Computed values

r²SCAN predicts that Y₂PaC₂H₃ in R3̄m has a V/N of 12.5 Å3/atom. r²SCAN gives Pb₂OF₂ in P4̄m2 a V/N of 19.3 Å3/atom. In experiments on Pb2OF2 (P42/nmc), the volume is 19.02 Å³/atom (diffraction). HSE gives SrCa(O₂)₂ in I4₁/amd a V/N of 13.1 Å3/atom. r²SCAN gives LiHg(BF₄)F₂ in P1 a V/N of 13.9 Å3/atom. r²SCAN predicts that the rhodium aluminum silicide Rh₂AlSi₂ in P3̄m1 has a V/N of 14.4 Å3/atom. r2SCAN+D4 predicts that Ga₄(NH₃)(NH₂)Cl₉ in P1 has a V/N of 19.8 Å3/atom. vdW-DF-cx predicts that Ca₅Ge₅H₂Br₁₄ in P3m1 has a V/N of 29.4 Å3/atom. r²SCAN gives Sn₁₂As₂P₇ in P3m1 a V/N of 23.5 Å3/atom.